First-principles data

When Pb₂TiSnO₆ in No. 123 is calculated with PBEsol, the formation energy is -1.9 eV per atom.

We ran SevenNet-l3i5 (machine-learned potential) on BaSrRu₂O₆ in No. 44 and found that its formation energy is -1.7 eV per atom.

When Rb4AgInH8 in Cmmm is calculated with WC, the formation energy is 0.0 eV per atom.

We ran PBE on HfZr₂GeO₈ in No. 8 and found that its formation energy is -2.9 eV per atom.

We ran PET-MAD-S 1.6 (machine-learned potential) on Na4GeCS6 in Cm and found that its formation energy is -0.8 eV per atom.

We ran PBEsol on HfSiC₂ in No. 156 and found that its formation energy is -0.1 eV per atom.

We ran r2SCAN on Ga6PSb5 in Cm and found that its formation energy is -0.2 eV per atom.

When LaLuAl₂O₆ in No. 121 is calculated with PBEsol, the formation energy is -3.3 eV per atom.

We ran PBE on Ti₂N (dititanium nitride) in No. 164 (remark: doubtful: it includes the strain energy of another functional's geometry) and found that its formation energy is -1.3 eV per atom. As measured, Ti2N (P42/mnm) has a formation enthalpy of -397.4 kJ/mol (handbook value quoted as experimental).

When Ta₁₂Pt₂AgAl in No. 10 is calculated with MACE-MPA-0 (machine-learned potential), the formation energy is -0.2 eV per atom.

When HgZnSSe in R3m is calculated with SCAN (remark: doubtful: it includes the strain energy of another functional's geometry), the formation energy is -0.5 eV per atom.

We ran PBE on PbSi2Ge3 in C222 and found that its formation energy is 0.2 eV per atom.

We ran LAK on BiSbSe₃ in No. 71 (remark: doubtful: it includes the strain energy of another functional's geometry) and found that its formation energy is 0.1 eV per atom.

We ran PBE on YAlN₂ in No. 156 (remark: doubtful: it includes the strain energy of another functional's geometry) and found that its formation energy is -1.2 eV per atom.

When Pd6GeSi2 in P-6 is calculated with PBE+D2 (remark: doubtful: it includes the strain energy of another functional's geometry), the formation energy is -0.7 eV per atom.

We ran MACE-MPA-0 (machine-learned potential) on Pb₂NbZrO₆ in No. 123 and found that its formation energy is -2.3 eV per atom.

We ran LDA on TaNbN₂ in No. 141 (remark: doubtful: it includes the strain energy of another functional's geometry) and found that its formation energy is -1.4 eV per atom.

When SrPbGe₂O₆ in No. 123 is calculated with SevenNet-0 (machine-learned potential), the formation energy is -1.8 eV per atom.

When TiSeN2S in I-4m2 is calculated with PBE, the formation energy is 0.0 eV per atom.

We ran LDA on GaIn₂PAs₂ in No. 119 and found that its formation energy is -0.2 eV per atom.

When Na₂HfMoO₆ in No. 146 is calculated with PBEsol, the formation energy is -2.5 eV per atom.

When PbHgSe₂ in No. 156 is calculated with rev-vdW-DF2, the formation energy is -0.2 eV per atom.

When CoPt₃Al₆ in No. 156 is calculated with LAK (remark: doubtful: it includes the strain energy of another functional's geometry), the formation energy is -0.8 eV per atom.

When Ni₂Tc₂O₇ in No. 141 is calculated with PBE+U, the formation energy is -1.5 eV per atom.

We ran PET-MAD-S 1.6+D3(BJ) (machine-learned potential) on GeSSe in No. 156 and found that its formation energy is -0.3 eV per atom.

When monoclinic tungsten trioxide in No. 14 is calculated with PBE (remark: doubtful: it includes the strain energy of another functional's geometry), the formation energy is -2.2 eV per atom. In experiments on it, the formation enthalpy is -842.9 kJ/mol.

When Pb₂SSe in No. 166 is calculated with PET-OMAD-S (machine-learned potential), the formation energy is -0.5 eV per atom.

When HfNiGe2 in Pmn21 is calculated with LAK (remark: doubtful: it includes the strain energy of another functional's geometry), the formation energy is -0.2 eV per atom.

We ran PBE on HfSiO₄ (hafnium silicate) in No. 166 and found that its formation energy is -3.1 eV per atom. In experiments on HfSiO4 (hafnon (zircon structure), I41/amd), the formation enthalpy is -2050.6 kJ/mol (298 K, drop solution calorimetry).

When BaPbHf₂O₆ in No. 8 is calculated with LDA (remark: doubtful: it includes the strain energy of another functional's geometry), the formation energy is -3.3 eV per atom.

We ran PBE+D3 on InGaAlSb₃ in No. 8 and found that its formation energy is -0.1 eV per atom.

We ran r2SCAN on Pt₃TeSSe₄ in No. 8 (remark: doubtful: it includes the strain energy of another functional's geometry) and found that its formation energy is -0.4 eV per atom.